Calculated properties

Within GGA-PBEsol, ZnGeN2 (No. 166) (-3.6% biaxial strain in the (0001) plane) is found to have a total energy per atom referenced to zero strain of 45.01 meV atom⁻¹ and an average in-plane normal stress (+ tensile, − compressive) of -22.29 GPa.
Experimentally, CsAu (CsCl type, Pm-3m) at ambient pressure has an optical gap of 2.6 eV (298 K). Within PBE0, CsAu (No. 221) (at 3 GPa) is found to have a calculated band gap E_g of 1.5 eV.
cooperite (PtS) was studied in PBEsol on HSE06 bands with spin–orbit coupling, where its isotropic average of the electron mobility at T = 300 K equals 387.3 cm² V⁻¹ s⁻¹, its basal-plane electron mobility at 300 K equals 262.4 cm² V⁻¹ s⁻¹ and its electron mobility parallel to c at 300 K equals 637.1 cm² V⁻¹ s⁻¹.
Measurements on LaC2 (I4/mmm) find a bulk modulus of 76.3 GPa (tetragonal CaC2-type, 300 K, synchrotron powder XRD in diamond anvil cell). Within PET-OMat-S (machine-learned potential), tetragonal LaC2 is found to have a bulk modulus K of 90 GPa.
Within GW (G0W0 from PBEsol), rock-salt MgS is found to have a calculated band gap E_g of 4.2 eV.
When unstrained SrTe (Fm-3m) is measured, the smallest direct gap is 3.6 eV (optical spectroscopy). rock-salt SrTe (-3% uniaxial strain along [001]) was studied in GGA-PBEsol, where its calculated E_g (direct) equals 2.223 eV.
Experiment gives InP (F-43m) a volume of 25.03 Å³/atom (diffraction). InP was studied in GFN1-xTB (tight binding), where its volume per atom equals 27 A^3/atom.
Within GGA-PBE, In2GaPSb2 (I-4m2) is found to have a calculated band gap E_g of 0.0 eV.